[PBEsol] Zn2TaNb3N8 in R-3m: shear modulus (Hill average) = 115.2 GPa, Young's modulus (Hill average) = 293.5 GPa, highest zone-centre vibration of the computed cell = 726.6 cm⁻¹, Poisson's ratio (Hill average) = 0.274, longitudinal speed of sound in a polycrystal = 7.209 km/s, transverse speed of sound in a polycrystal = 4.025 km/s
[PBEsol+SOC] Heusler AlCu2Ti, Ti-site Fe (Fe_Ti), 1 of 8 replaced: density of states within about 0.4 eV of the Fermi level = 0.489 states/eV per atom, net spin moment of the cell = 4.203 μB, largest spin moment on one atom = 2.776 μB, largest orbital moment on one atom, in size = 0.068 μB
[HSE06] D4-ordered AgSbTe2, (110) surface, 6.0 Å thick (remark: doubtful: it includes the strain energy of another functional's geometry): surface energy = 0.10 J/m2
[r2SCAN] monoclinic Ta2Zr4C5 in C2/m: lattice constant a = 5.711 Å, lattice constant b = 9.750 Å, lattice constant c = 5.691 Å
[PBEsol] tetragonal BeSr3N2O in P4/mmm: volume = 16.8 Å³/atom
[MACE-MPA-0 (machine-learned potential)] tetragonal AlCu4Y5 in P4/mmm, (101) surface, 10.1 Å thick: surface energy = 1.24 J/m2
[SevenNet-l3i5 (machine-learned potential)] tetragonal Hf3S in I-4 (remark: doubtful): formation energy = -0.74 eV/atom
[r2SCAN+D3(BJ)] tetragonal Al6MoZr in P4/mmm, neutral Mo vacancy (V_Mo), 32-site supercell, all Δμ = 0 relative to the elemental phases: formation energy = 1.82 eV
[PBEsol] trigonal Al2Zn2MgBa in P-3m1, neutral Mg vacancy (V_Mg), 24 atoms/cell: density of states within about 0.4 eV of the Fermi level = 0.479 states/eV per atom
[PBEsol] trigonal SnSb11 in P3m1: density of states within about 0.4 eV of the Fermi level = 0.305 states/eV per atom
[vdW-DF3-opt2] Hf3C2N in P-3m1, (10-10) surface, 5.6 Å film: work function = 4.52 eV
[HSE12s] orthorhombic ordered In0.2Al0.8As0.6Sb0.4 in Imm2, (010) surface, 4.2 Å thick: electron affinity = 3.54 eV
[r2SCAN] tetragonal Rh2RuScB in P4/mmm, neutral Ru vacancy (V_Ru), 30 atoms/cell: density of states within about 0.4 eV of the Fermi level = 0.612 states/eV per atom
[PBEsol] VHf4C5, (001)-cut slab, ~11 Å slab cut parallel to {100} of the cubic parent structure, with Ge occupying the outermost C sites: work function = 4.27 eV
[SCAN+rVV10] CsTlBr2 in R-3m, Te substituting for Br, 1 in 14: net spin moment of the cell = 0.993 μB, largest spin moment on one atom = 0.398 μB
[r2SCAN] tetragonal Ni3YSi3 in I4/mmm: density of states within about 0.4 eV of the Fermi level = 0.351 states/eV per atom
[r2SCAN+SOC] Ba2Zn2Al in C2/m, (010) surface, 9.9 Å film (remark: doubtful: it includes the strain energy of another functional's geometry): surface energy = 0.54 J/m2
[PET-OMat-S (machine-learned potential)] monoclinic CuCo7Nb3Ti in Cm, neutral Nb vacancy (V_Nb) (next to 9 Co, 3 Cu, 3 Nb and 1 Ti), 36-site supercell, all Δμ = 0 relative to the elemental phases: formation energy = 2.35 eV
[PBEsol+DMFT] cubic AlFe2Mo in Fm-3m, (110) surface, 4.1 Å thick (remark: not the ground state): largest lasting moment of a d shell in the paramagnet = 0.577 μB, largest instantaneous moment of a d shell = 1.889 μB, mass enhancement of the quasiparticles = 1.640
[r2SCAN+rVV10] trigonal MoZrSe3Te in P3m1: density of states within about 0.4 eV of the Fermi level = 0.372 states/eV per atom
[HISS] double perovskite RuLa2LiO6 (remark: not the ground state): calculated widest gap near the Fermi level = 3.226 eV, calculated gap between filled and empty levels = 3.226 eV, largest spin moment on one atom = 1.944 μB [measured: ordered moment = 2.2 μB (for Ru, give or take 0.2, by neutron diffraction)]
[PBEsol] Pd3In7 in Im-3m, Hf substituting for In (7-fold site), 1 in 28: density of states within about 0.4 eV of the Fermi level = 0.262 states/eV per atom
[HSEsol] orthorhombic Mo3W2Ta3 in Immm, (100) surface, 8.0 Å thick: density of states within about 0.2 eV of the Fermi level = 0.638 states/eV per atom
[r2SCAN] tetragonal Pb2Lu in I4/mmm, (101) surface, 3.6 Å thick: density of states within about 0.2 eV of the Fermi level = 0.587 states/eV per atom
[SOGGA] tetragonal ScMg4Se5 in I4/mmm, (110) surface, 10.8 Å thick: density of states within about 0.2 eV of the Fermi level = 0.316 states/eV per atom
[PBEsol] hexagonal FeMn in P-6m2, (11-20) surface, 6.1 Å thick (remark: doubtful): density of states within about 0.2 eV of the Fermi level = 1.263 states/eV per atom, spin polarisation near the Fermi level = 7.46 %, largest spin moment on one atom = 2.874 μB
[PBEsol] tetragonal Al2Ir3Mo in P4/mmm (remark: without LO-TO splitting): highest zone-center phonon = 414 cm-1
[r2SCAN] rhombohedral AlNiCo2 in R3m, (11-20) surface, 5.1 Å thick: surface energy = 2.02 J/m2
[r2SCAN] Pt2Fe2V, (001)-cut slab, ~8 Å thick ({110} of the parent tetragonal lattice), outermost Pt replaced by Pd (remark: doubtful): work function = 4.27 eV
[r2SCAN] tetragonal Al4Ga3ZnCa2 in P-4m2 (remark: doubtful): density of states within about 0.4 eV of the Fermi level = 0.210 states/eV per atom
[rev-vdW-DF2] rhombohedral AgPtF6 in R-3, F-site O (O_F), 1 of 24 replaced: density of states within about 0.4 eV of the Fermi level = 0.653 states/eV per atom
[LDA] monoclinic Al2Fe2La2C in C2/m, (010) surface, 4.2 Å thick: calculated band gap = 0.00 eV